r²SCAN run on Be2 Cu2 Ge1 O5 (space group #36) finished: mean atomic volume = 10 A^3/atom
r²SCAN+rVV10 run on Ir1 Te2 (space group #12), no spin finished: mean atomic volume = 24 A^3/atom; vs experimental value: Ir1 Te2 (C2): volume = 23.77 Å³/atom (100 K, diffraction)
PBEsol run on Be6 Fe5 Mn2 (space group #166) finished: mean atomic volume = 9 A^3/atom
r²SCAN+U run on Cu2 O4 Pd1 Sr1 (space group #40) finished: mean atomic volume = 12 A^3/atom